Zr$_4$CSe$_5$ in #12 by DFT-r2SCAN -> elastic constant C$_{44}$ 46.4 GPa, elastic constant C$_{55}$ 37.4 GPa, elastic constant C$_{66}$ 50.3 GPa, elastic constant C$_{15}$ 0.7 GPa, elastic constant C$_{25}$ -6.1 GPa, elastic constant C$_{35}$ -8.9 GPa
Zr$_3$Co$_2$NiAl$_3$ in #189 by DFT-r2SCAN -> elastic constant C$_{11}$ 235 GPa, elastic constant C$_{12}$ 72.0 GPa, elastic constant C$_{13}$ 124 GPa, elastic constant C$_{33}$ 182 GPa, elastic constant C$_{44}$ 107 GPa
TaPd$_6$Te in #123 by DFT-r2SCAN -> elastic constant C$_{11}$ 232 GPa, elastic constant C$_{12}$ 137 GPa, elastic constant C$_{13}$ 122 GPa, elastic constant C$_{33}$ 197 GPa, elastic constant C$_{44}$ 23.8 GPa, elastic constant C$_{66}$ 92.8 GPa
Mg$_4$Pt$_2$GaGe in #187 by DFT-r2SCAN -> elastic constant C$_{11}$ 212 GPa, elastic constant C$_{12}$ 103 GPa, elastic constant C$_{13}$ 31.9 GPa, elastic constant C$_{33}$ 163 GPa, elastic constant C$_{44}$ 54.0 GPa
Sc3Co2Pd in P4/mmm by DFT-r2SCAN -> elastic constant C$_{11}$ 189 GPa, elastic constant C$_{12}$ 68.3 GPa, elastic constant C$_{13}$ 66.6 GPa, elastic constant C$_{33}$ 192 GPa, elastic constant C$_{44}$ 56.4 GPa, elastic constant C$_{66}$ 64.5 GPa
Ag2MgCoF6 in P21/c by r²SCAN+U -> elastic constant C$_{11}$ 144 GPa, elastic constant C$_{12}$ 81.6 GPa, elastic constant C$_{13}$ 85.4 GPa, elastic constant C$_{22}$ 134 GPa, elastic constant C$_{23}$ 64.1 GPa, elastic constant C$_{33}$ 135 GPa
Sr$_2$Zn(BO$_3$)$_2$ in #12 by DFT-r2SCAN -> elastic constant C$_{46}$ 10.0 GPa
Ni$_5$Ir$_3$ in #65 by DFT-r2SCAN -> elastic constant C$_{11}$ 321 GPa, elastic constant C$_{12}$ 224 GPa, elastic constant C$_{13}$ 198 GPa, elastic constant C$_{22}$ 392 GPa, elastic constant C$_{23}$ 199 GPa, elastic constant C$_{33}$ 394 GPa
CuMnS$_4$ in #14 by DFT-r2SCAN -> elastic constant C$_{11}$ 123 GPa, elastic constant C$_{12}$ 52.1 GPa, elastic constant C$_{13}$ 51.7 GPa, elastic constant C$_{22}$ 121 GPa, elastic constant C$_{23}$ 53.0 GPa, elastic constant C$_{33}$ 117 GPa
PdSO$_4$ in #9 by r²SCAN+rVV10 -> elastic constant C$_{44}$ 4.3 GPa, elastic constant C$_{55}$ 4.8 GPa, elastic constant C$_{66}$ 125 GPa, elastic constant C$_{15}$ 3.9 GPa, elastic constant C$_{25}$ 2.0 GPa, elastic constant C$_{35}$ 2.6 GPa
W3Mn3B4 in Amm2 by DFT-r2SCAN -> elastic constant C$_{44}$ 179 GPa, elastic constant C$_{55}$ 228 GPa, elastic constant C$_{66}$ 260 GPa
alpha-Th by DFT-r2SCAN -> elastic constant C$_{11}$ 87.9 GPa, elastic constant C$_{12}$ 39.7 GPa, elastic constant C$_{44}$ 59.8 GPa [experiment: C11 = 75.3 GPa (cubic, single crystal, 300 K), C12 = 48.9 GPa (single crystal, 300 K, ultrasonic resonance and pulse-echo), C44 = 47.8 GPa (single crystal, 300 K, ultrasonic resonance and pulse-echo)]
CrRh in #51 by DFT-r2SCAN -> elastic constant C$_{44}$ 102 GPa, elastic constant C$_{55}$ 52.0 GPa, elastic constant C$_{66}$ 98.8 GPa
Ba$_2$MgGa$_2$P$_4$ in #12 by DFT-r2SCAN -> elastic constant C$_{44}$ 24.7 GPa, elastic constant C$_{55}$ 30.3 GPa, elastic constant C$_{66}$ 27.2 GPa, elastic constant C$_{15}$ -1.5 GPa, elastic constant C$_{25}$ 1.5 GPa, elastic constant C$_{35}$ 5.0 GPa
TaNi$_2$Te$_3$ in #11 by r²SCAN+rVV10 -> elastic constant C$_{44}$ 33.0 GPa, elastic constant C$_{55}$ 21.4 GPa, elastic constant C$_{66}$ 14.8 GPa, elastic constant C$_{15}$ 5.4 GPa, elastic constant C$_{25}$ 6.8 GPa, elastic constant C$_{35}$ 27.2 GPa
Pd8GaSi2 in C2/m by DFT-r2SCAN -> elastic constant C$_{11}$ 194 GPa, elastic constant C$_{12}$ 143 GPa, elastic constant C$_{13}$ 137 GPa, elastic constant C$_{22}$ 241 GPa, elastic constant C$_{23}$ 172 GPa, elastic constant C$_{33}$ 202 GPa
UVO5 in Pbcm by r²SCAN+U -> elastic constant C$_{44}$ 96.2 GPa, elastic constant C$_{55}$ 31.3 GPa, elastic constant C$_{66}$ 34.8 GPa
Ta$_3$W in #10 by DFT-r2SCAN -> elastic constant C$_{46}$ -4.6 GPa
V5Se2S2 in C2/m by DFT-r2SCAN -> elastic constant C$_{11}$ 158 GPa, elastic constant C$_{12}$ 16.1 GPa, elastic constant C$_{13}$ 21.6 GPa, elastic constant C$_{22}$ 125 GPa, elastic constant C$_{23}$ 14.9 GPa, elastic constant C$_{33}$ 147 GPa
Sm2US5 in Pnma by DFT-r2SCAN -> elastic constant C$_{11}$ 116 GPa, elastic constant C$_{12}$ 54.4 GPa, elastic constant C$_{13}$ 50.7 GPa, elastic constant C$_{22}$ 156 GPa, elastic constant C$_{23}$ 48.8 GPa, elastic constant C$_{33}$ 133 GPa
CsHO8P2Zn2 in Cmce, orthorhombic by DFT-r2SCAN -> elastic constant C$_{44}$ 23.1 GPa, elastic constant C$_{55}$ 21.2 GPa, elastic constant C$_{66}$ 11.9 GPa
Ba$_4$CaCu$_2$Cr$_4$F$_{28}$ in #5 by r²SCAN+U -> elastic constant C$_{44}$ 9.2 GPa, elastic constant C$_{55}$ 19.4 GPa, elastic constant C$_{66}$ 28.0 GPa, elastic constant C$_{15}$ -2.4 GPa, elastic constant C$_{25}$ -0.6 GPa, elastic constant C$_{35}$ -1.2 GPa
Ca$_2$InSi in #11 by DFT-r2SCAN -> elastic constant C$_{46}$ 2.2 GPa
CaNbGe in P4/nmm by DFT-r2SCAN -> elastic constant C$_{11}$ 90.8 GPa, elastic constant C$_{12}$ 66.2 GPa, elastic constant C$_{13}$ 38.5 GPa, elastic constant C$_{33}$ 104 GPa, elastic constant C$_{44}$ 50.5 GPa, elastic constant C$_{66}$ 72.2 GPa